DFT results

[revPBE+D3] rutile MgF2 (P42/mnm) (remark: the highest of several in any direction): LO phonon frequency at Γ = 599 cm⁻¹
[r²SCAN+rVV10] delafossite AgInO2: E_f = -1.3 eV per atom
[LAK] TiAu2 (I4/mmm): E_f = -0.4 eV per atom
[HSE06, corrected for spin-orbit coupling] Nb2SnC MAX phase: E_f = -0.5 eV per atom
[DD-r²SCANH] rutile-type MgH2, geometry optimized with r2SCAN: calculated minimum direct band gap = 7.13 eV
[PBE] ThRh3 (Pm-3m): a = 4.127 angstrom [experiment: a = 4.173 Å (diffraction)]
[vdW-DF2] cubic CaTiO3: calculated electronic band gap = 1.8 eV [experiment: CaTiO3 (orthorhombic perovskite, Pnma): band gap = 3.46 eV]
[r²SCAN+D3] rhombohedral NdAlO3: high-frequency relative permittivity = 4.25
[MS2] austenitic Ni2MnGa: net magnetic moment μ = 1.3 Bohr magnetons per atom [experiment: saturation moment per atom = 1.05 μB]
[HSEsol] fluorite UO2 (remark: in its own antiferromagnetic order): net magnetic moment μ = 0.0 Bohr magnetons per atom
[G₀W₀@r²SCAN] CdI2-type GeI2 (P-3m1), r2SCAN+rVV10 optimized structure: calculated electronic band gap = 2.9 eV [experiment: band gap = 2.59 eV (optical measurement)]
[r²SCAN0] perovskite KZnF3: calculated minimum direct band gap = 9.57 eV
[HSE06] δ′-LiAl3 (Pm-3m): a = 4.016 angstrom [experiment: a = 4.01 Å (δ' (L12))]
[optB86b-vdW] orthorhombic CuFe2S3: V/N = 18 Å³ per atom [experiment: volume = 18.58 Å³/atom (diffraction)]
[G₀W₀@r²SCAN] spinel CdCr2S4 (Fd-3m), geometry optimized with r2SCAN: calculated minimum direct band gap = 2.31 eV
[r²SCAN+rVV10] zinc blende CuCl (F-43m): static εr = 7 [experiment: static permittivity = 7.9 (γ)]